NbAgRb2S4, (010) film, ~14 Å thick, outermost S replaced by Se / HISS+SOC / calculated bandgap energy 2.63 eV
OsMgO4, (010) film, thickness ≈ 13 Å, indexed as {110} in the underlying tetragonal cell, Se substituted for the outermost O / HSE06 hybrid DFT / calculated bandgap energy 0.00 eV
VCo2Si3 in R3m, (11-20) surface, 5.6 Å film / HSE06 hybrid DFT / calculated bandgap energy 0.00 eV
Cu5Au4Pt(1 0 1) surface in P4/mmm, film thickness 11.0 Å / HSE06 hybrid DFT / calculated bandgap energy 0.00 eV
InBaGe(11-20) surface in P3m1, film thickness 11.4 Å / HSE06 hybrid DFT / calculated bandgap energy 0.00 eV
Zn2Ba2O2SeTe(11-20) surface in P3m1, film thickness 10.5 Å / HSE06 hybrid DFT / calculated bandgap energy 2.84 eV
Ta2MoGa in P4/mmm, (110) surface, 9.4 Å film / HSE06 hybrid DFT / calculated bandgap energy 0.00 eV
Co2NbScSb2(0 1 0) surface in Pmn21, film thickness 8.4 Å / evGW0@PBEsol (remark: doubtful: the gap is so narrow that the bands may be crossed or inverted) / calculated bandgap energy 0.04 eV
NiCoSi2(0 0 1) surface in P21, film thickness 8.8 Å / vdW-DF2 / calculated bandgap energy 0.00 eV
Zn3Si2GeP6 in C2 / DFT (PBEsol) / calculated bandgap energy 0.54 eV
Sb4SeS2Te3 in Cm / rev-vdW-DF2 / calculated bandgap energy 0.34 eV
Ta6NbCo6 in R-3m, (10-11) surface, 12.6 Å film / HSE06 hybrid DFT / calculated bandgap energy 0.00 eV
SnHgCa, (10-10) film, ~8 Å thick, outermost Hg replaced by Cd / DFT (PBEsol) / calculated bandgap energy 0.00 eV
BiLaO4, (001) film, ≈10-Å-thick layer with the outermost O substituted by S, indices in the ordered crystal's lattice basis / HSE06 hybrid DFT / calculated bandgap energy 1.25 eV
rock-salt PbSe in Fm-3m / DFT-LDA (remark: doubtful: the gap is so narrow that the bands may be crossed or inverted) / calculated bandgap energy 0.02 eV; vs experimental value: band gap 0.27 eV (powder, diffuse reflectance)
α-PbO2-type GeO2 / HSE06 hybrid DFT / calculated bandgap energy 4.06 eV; vs experimental value: GeO2 (rutile, P42/mnm): band gap 4.68 eV (10 K, optical absorption)
AlInSb2(1 0 0) surface in P-4m2, film thickness 15.7 Å / HSE06 hybrid DFT / calculated bandgap energy 1.07 eV
AlNiNO(1 0 1) surface in P4/nmm, film thickness 9.4 Å / HSE06 hybrid DFT / calculated bandgap energy 0.00 eV
Hg2CdSTe2 in Imm2 / HSE06 hybrid DFT / calculated bandgap energy 0.32 eV
ZrCu2In, (110) film, about 9 Å thick / r2SCAN meta-GGA / calculated bandgap energy 0.00 eV
RbCaSb, (100) film, about 11 Å thick / DFT (PBEsol) / calculated bandgap energy 1.11 eV
Ru5NbTi4(1 1 0) surface in P4/mmm, film thickness 6.5 Å / HSE06 hybrid DFT / calculated bandgap energy 0.00 eV
Mg2CaP2O8(10-11) surface in P-3, film thickness 7.7 Å / HSE06 hybrid DFT / calculated bandgap energy 6.08 eV
BiLi6La6Sb7 in R3 / DFT (PBEsol) / calculated bandgap energy 0.33 eV